Calculations on Zn₂CdMgS₄ (P3m1, No. 156) with HSE06+D3(BJ) yield a computed direct gap Eg,dir of 2.798 eV.

With GW (G₀W₀@PBE), we obtain for GaInP₂ (P3m1, No. 156) (strained +4.5% in shear between [11-20] and [1-100]) a computed direct gap Eg,dir of 1.217 eV. When unstrained Ga0.5In0.5P (alloy, F-43m) is measured, the band gap is 1.85 eV (direct).

Calculations on InNbC2 (P63mc) with WC yield a computed direct gap Eg,dir of 0.920 eV.

With r²SCANh, we obtain for CuAu-I ordered GaInAs₂ (P-4m2, No. 115) a computed direct gap Eg,dir of 0.499 eV. Experiment gives Ga0.5In0.5As (alloy, F-43m) a band gap of 0.72 eV (polycrystal, 300 K, direct, n = 5e16 to 2.5e18 cm-3, photoconductivity).

Calculations on CsAgP2S6 (Imm2) with HSE06 yield a computed direct gap Eg,dir of 1.987 eV.

Calculations on Zr₂PbBaO₆ (P4/mmm, No. 123) with PBE0@PBE yield a computed direct gap Eg,dir of 5.636 eV.

With GW (G₀W₀@PBE), we obtain for orthorhombic Ca2Si (Pnma) (-3% uniaxial strain along [010]) a computed direct gap Eg,dir of 0.783 eV. When unstrained Ca2Si (Pnma) is measured, the band gap is 0.9 eV (298 K).

With PBE, we obtain for InScAl2O6 (P21/c) (+1% biaxial strain in the (001) plane, other dimensions held) a computed direct gap Eg,dir of 1.784 eV.

With HSE06, we obtain for 1T-HfSe₂ (under 4 GPa pressure) (remark: doubtful: the step to a band edge, which was taken from another method's bands, may not hold here) a computed direct gap Eg,dir of 1.864 eV. Experimentally, HfSe2 (1T, P-3m1) at ambient pressure has a smallest direct gap of 2.02 eV (reflectivity).

With PBE, we obtain for InGa2ScN4 (P3m1) (+1% uniaxial strain along [0001]) a computed direct gap Eg,dir of 1.147 eV.

With HSE06@PBE, we obtain for Li2HfMoO6 (R3) a computed direct gap Eg,dir of 4.388 eV.

With HSE06, we obtain for Ga3PAs2 (P3m1) a computed direct gap Eg,dir of 1.385 eV.